[DFT-r2SCAN] ordered CuIn₀.₅Al₀.₅O₂ (space group P3̄m1): volume per atom = 12 A^3/atom
[Stillinger-Weber (force field)] Zn5STe4 (space group R3m): bulk modulus K = 69 GPa
[DFT-PBE] TiN, +1.5% (001) biaxial strain: lowest zone-center optical phonon frequency (negative if imaginary) = 460.8 cm-1
[rSCAN] ordered Sn₀.₂₅Ge₀.₅Si₀.₂₅O₂ (space group Pm): electron band mass = 0.28 m_e
[DFT-PBEsol] Ga₃Al₂N₃Sb₂ (space group R3m): density of states within about 0.2 eV of the Fermi energy = 0.203 states/eV per atom
[DFT (LDA)] CsCl-type CsH, strained +0.75% in shear between [110] and [001]: electron band mass = 0.33 m_e
[DFT-PBEsol] Li₂O (space group Fm3̄m): volume per atom = 8 A^3/atom; vs experiment: volume = 8.19 Å³/atom (diffraction)
[r²SCAN+D3(BJ)] Nb₃VC₂ (space group P3m1): lowest zone-center optical phonon frequency (negative if imaginary) = 82.60 cm-1
[PET-OMAD-S (machine-learned potential)] ordered SnGe₁.₅Si₀.₅N₄ (space group Cm) (remark: without LO-TO splitting): highest phonon wavenumber at q = 0 (without LO–TO splitting) = 862 cm-1
[DFT-PBE] MoNbN2 (space group R-3m), on the lattice of ZrNbN2: density of states within about 0.2 eV of the Fermi energy = 0.763 states/eV per atom, average Fermi velocity = 4.887 10⁵ m/s
[DFT-PBE] beta-tridymite SiO₂ (space group P6₃/mmc): volume per atom = 17 A^3/atom; vs experiment: volume = 15.23 Å³/atom (diffraction)
[DFT-PBEsol] ScTlS₂ (space group P6₃/mmc), biaxially strained by +2% in the (101̄0) plane, cell otherwise fixed: lowest zone-center optical phonon frequency (negative if imaginary) = 30.28 cm-1, mean high-frequency relative permittivity = 9.087, long-wavelength refractive index n_∞ averaged over polarisation directions = 3.014